[PBE] trigonal Cs2MgTiBr6 (P-3m1): total magnetic moment per atom = 0.20 Bohr magnetons per atom
[r2SCAN] TiTaC (Imma), neutral Ta vacancy, 24-atom cell, from the pure elements: ΔE_f = 4.29 eV
[PBE+D3(BJ)] Sn4S7Se (Cm), sheet, 1 layer: mean nearest-neighbour distance = 2.591 Å, geometric thickness (center to center of the outermost atoms) = 3.187 Å, unit-cell parameter a = 3.685 Å, lattice constant b = 12.75 Å
[MACE-MPA-0 (machine-learned potential)] tetragonal scandium orthoniobate(001) surface (I41/a), 8.0 Å slab: surface energy γ = 0.51 J m⁻²
[PBEsol] Cs3P2Cl9 (P-3m1), neutral Cs vacancy (site 2 of 2), 28-atom cell, from the pure elements: ΔE_f = 4.15 eV
[PBE+U] O3-type sodium thiochromite, Ni(Cr) center, on 1 of 7 sublattice sites: M_tot per cell = 19 μB, maximum local spin moment = 3.199 μB
[PBE] rhombohedral MnVN2(11-20) surface (R-3m), 7.2 Å slab: vacuum work function = 4.14 eV
[SevenNet-0 (machine-learned potential)] monoclinic ordered Mg0.25Zn0.75O(010) surface (Cm), 4.9 Å slab: surface energy γ = 1.03 J m⁻²
[r2SCAN] La2FeAlO6 (R-3), (11-20) surface, 11.1 Å film (remark: not the ground state): total magnetic moment per atom = 0.50 Bohr magnetons per atom
[PBE] In2SbAs (P-4m2), (100) surface, 20.4 Å film: mean nearest-neighbour distance = 2.748 Å, distance between the top and bottom atomic planes of the slab = 19.01 Å, min. internuclear distance = 2.649 Å
[r2SCAN] rorisite (CaFCl) (P4/nmm), Rb substituting for Ca, 1 in 8: M_tot per cell = 0.999 μB, maximum local spin moment = 0.213 μB
[PBEsol] MnP-type nickel monosilicide(001) surface (Pnma), 8.3 Å slab: electronic DOS in a window of about ±0.2 eV centered on the Fermi energy = 0.470 states/eV per atom
[LDA] orthorhombic MoPAs(110) surface (Cmc21), 12.4 Å slab: vacuum work function = 5.22 eV
[MACE-MPA-0 (machine-learned potential)] L12 Ni3Mn (Pm-3m), Cu substituting for Mn, 1 in 8: energy of substitution = 0.67 eV
[HSE06@PBE] monoclinic InGaAlN3(010) surface (Cm), 6.5 Å slab: CBM depth below vacuum = 3.99 eV
[PBE] B2 FeCo (Pm-3m): transverse sound velocity v_t of the polycrystalline aggregate = 3.273 km s⁻¹, Debye temperature (elastic) = 482.5 K
[HSE03] ordered GaSe0.625S0.375, atomically thin sheet (remark: doubtful): CBM depth below vacuum = 3.69 eV
[PBE] trigonal Hf2CrN3 (P-3m1): electronic DOS in a window of about ±0.2 eV centered on the Fermi energy = 0.323 states/eV per atom, DOS spin polarization near E_F = -10.86 %, maximum local spin moment = 2.015 μB
[PBEsol] t-zirconium(IV) oxide, N(O) center, on 1 of 16 sublattice sites: M_tot per cell = 1 μB, maximum local spin moment = 0.426 μB
[rev-vdW-DF2] tetragonal Sr2TiSnO6(100) surface (I4/m), 11.2 Å slab: computed direct gap E_g,dir = 2.633 eV
[PBE] monoclinic KCrP2S7 (C2), S(i)^{0} center, calculated in a cell of 33 atoms: largest displacement of a host atom = 1.292 Å
[PBEsol] orthorhombic ordered Ti0.5Zr0.5(100) surface (Pmmn), 6.1 Å slab: electronic DOS in a window of about ±0.2 eV centered on the Fermi energy = 1.512 states/eV per atom
[LDA] cubic Co2FeSi(110) surface (Fm-3m), 6.0 Å slab (remark: doubtful: it includes the strain energy of another functional's geometry): surface energy γ = 2.83 J m⁻²
[PBEsol] trigonal In2GaP3(11-20) surface (P3m1), 8.1 Å slab: CBM depth below vacuum = 4.03 eV
[PBE] CrFeO3 (R-3), neutral Cr vacancy, 40-atom cell: mean radial shift ⟨Δr⟩ of the defect's first neighbours (negative if inward) = 0.187 Å, largest displacement of a host atom = 0.258 Å
[PBE] triclinic Al5InAs3P3 (P1): hole eff. mass (directional harmonic avg.) = 0.275 m_e
[PBE] CuInAl, (110) slab, around 9 angstroms thick, outermost indium swapped out for magnesium (remark: doubtful): electronic DOS in a window of about ±0.2 eV centered on the Fermi energy = 0.356 states/eV per atom
[PBE+D3(BJ)] orthorhombic Hg2GeO4 (Fddd): cell volume per atom = 15.0 A^3/atom; vs lab value: volume 14.35 Å³/atom (diffraction)
[GFN1-xTB (tight binding)] rhombohedral ordered Si2.5Ge1.5C (R3m), H(i)^{0} center, calculated in a cell of 30 atoms: electronic DOS in a window of about ±0.4 eV centered on the Fermi energy = 0.135 states/eV per atom
[PBE] HfGeO4 (Cmmm), (010) surface, 13.4 Å film: ionisation energy = 7.32 eV
[r2SCAN] cubic gallium(III) antimonide, S(Sb) center, on 1 of 16 sublattice sites: computed HOMO-LUMO energy gap ΔE_HL = 0.000 eV
[PBE] BaCd2CTe (P3m1): unit-cell parameter a = 4.385 Å, unit cell dimension c = 7.991 Å